Computed values

monoclinic MnAg2 intermetallic (C2/m), +1.5% biaxial strain in the (010) plane
functional: GGA-PBEsol
lattice constant a: 9.134 Å
lattice constant b: 3.839 Å
lattice constant c: 5.744 Å
density: 9.412 g/cm³
mean distance to the nearest neighbour: 2.756 Å
shortest distance from Ag to its first shell of neighbours: 2.784 Å

monoclinic C2H6Se6 (P2_1/c), at 4 GPa
functional: r2SCAN+D3(BJ)
lattice constant a: 7.652 Å
lattice constant b: 3.796 Å
lattice constant c: 14.44 Å
density: 4.145 g/cm³
mean distance to the nearest neighbour: 1.532 Å
shortest distance from C to its first shell of neighbours: 1.433 Å

tetragonal Nb5Ir4Pd intermetallic (P4/mmm), -1% uniaxial strain along [001]
functional: r²SCAN
lattice constant a: 2.861 Å
lattice constant c: 19.39 Å
density: 14.02 g/cm³
mean distance to the nearest neighbour: 2.786 Å
shortest distance from Ir to its first shell of neighbours: 2.763 Å
longest distance from Ir to its first shell of neighbours: 2.861 Å

monoclinic InAlB8P6Sb4 (Pm), -1% uniaxial strain along [010]
functional: HSE
lattice constant a: 6.166 Å
lattice constant b: 3.518 Å
lattice constant c: 14.97 Å
density: 4.652 g/cm³
mean distance to the nearest neighbour: 2.062 Å
shortest distance from Sb to its first shell of neighbours: 2.191 Å

rhombohedral scandium titanium indium oxide (Sc2TiInO6) (R3)
functional: r²SCAN
lattice constant a: 5.335 Å
lattice constant c: 14.34 Å
density: 4.912 g/cm³
mean distance to the nearest neighbour: 2.055 Å
shortest distance from Sc to its first shell of neighbours: 2.071 Å
longest distance from Sc to its first shell of neighbours: 2.208 Å

rhombohedral magnesium lanthanum tantalum oxide (Mg2LaTaO6) (R-3), at 5 GPa
functional: r²SCAN
lattice constant a: 5.521 Å
lattice constant c: 14.17 Å
density: 6.183 g/cm³
mean distance to the nearest neighbour: 2.028 Å
shortest distance from La to its first shell of neighbours: 2.392 Å
longest distance from La to its first shell of neighbours: 2.392 Å

monoclinic barium yttrium carbide (Ba5YC6) (C2/m), at 1 GPa
functional: GGA-PBEsol
lattice constant a: 6.724 Å
lattice constant b: 11.97 Å
lattice constant c: 6.942 Å
density: 5.393 g/cm³
mean distance to the nearest neighbour: 2.567 Å
shortest distance from Ba to its first shell of neighbours: 2.755 Å

tetragonal LaAuCuGa2 intermetallic (P4/nmm), -0.5% biaxial strain in the (001) plane
functional: r²SCAN
lattice constant a: 4.333 Å
lattice constant c: 10.30 Å
density: 9.253 g/cm³
mean distance to the nearest neighbour: 2.647 Å
shortest distance from Cu to its first shell of neighbours: 2.415 Å
longest distance from Cu to its first shell of neighbours: 2.497 Å

monoclinic potassium lithium cadmium oxide (KLiCdO2) (C2/m)
functional: HSE
lattice constant a: 11.50 Å
lattice constant b: 3.570 Å
lattice constant c: 7.613 Å
density: 4.114 g/cm³
mean distance to the nearest neighbour: 2.168 Å
β of the conventional cell: 100.4 °

orthorhombic molybdenum vanadium rhenium sulfide (Mo2VReS8) (Imm2)
functional: r2SCAN+D3(BJ)
lattice constant a: 3.140 Å
lattice constant b: 24.57 Å
lattice constant c: 5.450 Å
density: 5.416 g/cm³
mean distance to the nearest neighbour: 2.371 Å
shortest distance from Re to its first shell of neighbours: 2.369 Å

CHN5O3 (Cc)
functional: rVV10
lattice constant a: 7.967 Å
lattice constant c: 6.200 Å
density: 1.991 g/cm³
mean distance to the nearest neighbour: 1.241 Å
β of the conventional cell: 99.31 °
experimental value: a = 7.995, b = 9.14, c = 6.227 Å (single crystal, 173 K, single-crystal X-ray diffraction, on the paper's own axes)

monoclinic Ge10SiC (Cm), at 4 GPa
functional: r²SCAN
lattice constant a: 14.19 Å
lattice constant b: 3.795 Å
lattice constant c: 9.116 Å
density: 5.400 g/cm³
mean distance to the nearest neighbour: 2.259 Å
shortest distance from C to its first shell of neighbours: 2.038 Å

Mo3SSe5 (Cm), +0.75% biaxial strain in the (001) plane
functional: r2SCAN+D3(BJ)
lattice constant a: 13.12 Å
lattice constant b: 3.307 Å
lattice constant c: 9.971 Å
density: 6.499 g/cm³
mean distance to the nearest neighbour: 2.483 Å
shortest distance from Mo to its first shell of neighbours: 2.394 Å

tetragonal IrNi8 intermetallic (I4/mmm)
functional: r²SCAN
lattice constant a: 7.482 Å
lattice constant c: 3.552 Å
density: 11.05 g/cm³
mean distance to the nearest neighbour: 2.473 Å

monoclinic SnCd6S3Se4 (Cm), +1% biaxial strain in the (001) plane
functional: r²SCAN
lattice constant a: 17.50 Å
lattice constant b: 4.036 Å
lattice constant c: 9.713 Å
density: 6.308 g/cm³
mean distance to the nearest neighbour: 2.775 Å
shortest distance from Se to its first shell of neighbours: 2.764 Å

triclinic C17H22B10 (P-1)
functional: r2SCAN+D3(BJ)
lattice constant a: 6.774 Å
lattice constant b: 11.66 Å
lattice constant c: 12.60 Å
density: 1.254 g/cm³
mean distance to the nearest neighbour: 1.165 Å
shortest distance from H to its first shell of neighbours: 1.080 Å
experimental value: a = 6.971, b = 11.76, c = 12.98 Å (single crystal, 293 K, single-crystal X-ray diffraction, on the paper's own axes)

Pb2GaO3Br (P4/nmm), at 9 GPa
functional: r²SCAN
lattice constant a: 3.853 Å
lattice constant c: 14.55 Å
density: 9.408 g/cm³
mean distance to the nearest neighbour: 2.228 Å
mean distance from the Pb site to its first shell of neighbours: 2.656 Å

tetragonal Mn2FePtPd2 intermetallic (P4mm), -1.5% uniaxial strain along [110]
functional: r²SCAN
remark: not the ground state
lattice constant a: 2.852 Å
lattice constant c: 10.75 Å
density: 10.90 g/cm³
mean distance to the nearest neighbour: 2.668 Å
shortest distance from Fe to its first shell of neighbours: 2.641 Å
longest distance from Fe to its first shell of neighbours: 2.852 Å

MnNi7 (Fm-3m)
functional: GGA-PBEsol
lattice constant a: 6.978 Å
density: 9.105 g/cm³
mean distance to the nearest neighbour: 2.467 Å
shortest distance from Mn to its first shell of neighbours: 2.467 Å
longest distance from Mn to its first shell of neighbours: 2.467 Å

3R-InCuO2
functional: GGA-PBEsol
lattice constant a: 3.310 Å
lattice constant c: 17.31 Å
density: 6.380 g/cm³
mean distance to the nearest neighbour: 1.915 Å
experimental value: a = 3.292, c = 17.388 Å (diffraction)

CSe2 (P42/mnm), at 1.5 GPa
functional: r2SCAN+D3(BJ)
lattice constant a: 5.202 Å
lattice constant c: 5.779 Å
density: 3.609 g/cm³
mean distance to the nearest neighbour: 1.686 Å
mean distance from the Se site to its first shell of neighbours: 1.686 Å

orthorhombic nickel germanide (NiGe2) (Cmce), +1% biaxial strain in the (010) plane
functional: r²SCAN
lattice constant a: 10.94 Å
lattice constant b: 5.697 Å
lattice constant c: 5.781 Å
density: 7.518 g/cm³
mean distance to the nearest neighbour: 2.495 Å
shortest distance from Ge to its first shell of neighbours: 2.490 Å
experimental value: NiGe2 (Cmce): a = 10.83, b = 5.763, c = 5.762 Å (on the paper's own axes)

monoclinic sodium indium arsenide (NaInAs) (C2/m)
functional: r²SCAN
lattice constant a: 10.96 Å
lattice constant b: 4.127 Å
lattice constant c: 7.654 Å
density: 4.687 g/cm³
mean distance to the nearest neighbour: 2.812 Å
β of the conventional cell: 119.5 °

monoclinic strontium iron niobium oxide (Sr2FeNbO6) (C2/m), +2.4% uniaxial strain along [010]
functional: HSE
remark: not the ground state
lattice constant a: 9.639 Å
lattice constant b: 5.733 Å
lattice constant c: 5.594 Å
density: 5.542 g/cm³
mean distance to the nearest neighbour: 2.093 Å
shortest distance from Fe to its first shell of neighbours: 1.992 Å

triclinic C46H44N6O2 (P-1)
functional: rVV10
lattice constant a: 10.09 Å
lattice constant b: 10.15 Å
lattice constant c: 10.39 Å
density: 1.325 g/cm³
mean distance to the nearest neighbour: 1.145 Å
experimental value: a = 10.136, b = 10.2, c = 10.494 Å (single crystal, 100 K, single-crystal X-ray diffraction, on the paper's own axes)

monoclinic Ag7Zn3 intermetallic (C2/m), -3% biaxial strain in the (001) plane
functional: r²SCAN
lattice constant a: 9.266 Å
lattice constant b: 2.797 Å
lattice constant c: 12.65 Å
density: 9.837 g/cm³
mean distance to the nearest neighbour: 2.747 Å
shortest distance from Ag to its first shell of neighbours: 2.733 Å

trigonal WNbSi2C4 (P3m1)
functional: r²SCAN
lattice constant a: 3.147 Å
lattice constant c: 11.06 Å
density: 6.669 g/cm³
mean distance to the nearest neighbour: 1.939 Å

N2O (Pnma), at 6 GPa
functional: HSE06+D3
lattice constant a: 5.482 Å
lattice constant b: 5.043 Å
lattice constant c: 5.034 Å
density: 2.100 g/cm³
mean distance to the nearest neighbour: 1.142 Å
shortest distance from O to its first shell of neighbours: 1.184 Å
experimental value: N2O (solid, Pa-3) at ambient pressure: density = 1.605 g/cm³ (78 K)

C4H7BrINTe2 (Cc), at 6 GPa
functional: HSE
lattice constant a: 16.20 Å
lattice constant b: 5.782 Å
lattice constant c: 11.72 Å
density: 4.277 g/cm³
mean distance to the nearest neighbour: 1.443 Å
shortest distance from I to its first shell of neighbours: 2.724 Å

orthorhombic HfMnCoPt intermetallic (Pmmm), +1% biaxial strain in the (001) plane
functional: GGA-PBEsol
lattice constant a: 3.697 Å
lattice constant b: 3.906 Å
lattice constant c: 4.000 Å
density: 14.01 g/cm³
mean distance to the nearest neighbour: 2.689 Å
shortest distance from Mn to its first shell of neighbours: 2.689 Å

rhombohedral COS (R3m)
functional: HSE06+D3
lattice constant a: 6.357 Å
lattice constant c: 5.886 Å
density: 1.453 g/cm³
mean distance to the nearest neighbour: 1.290 Å
shortest distance from C to its first shell of neighbours: 1.162 Å
longest distance from C to its first shell of neighbours: 1.162 Å
experimental value: a = 6.21, c = 5.87 Å (F0_2, below 135 K)

tetragonal Ca5Mg4Al intermetallic (P4/mmm)
functional: r²SCAN
lattice constant a: 3.901 Å
lattice constant c: 19.75 Å
density: 1.794 g/cm³
mean distance to the nearest neighbour: 3.375 Å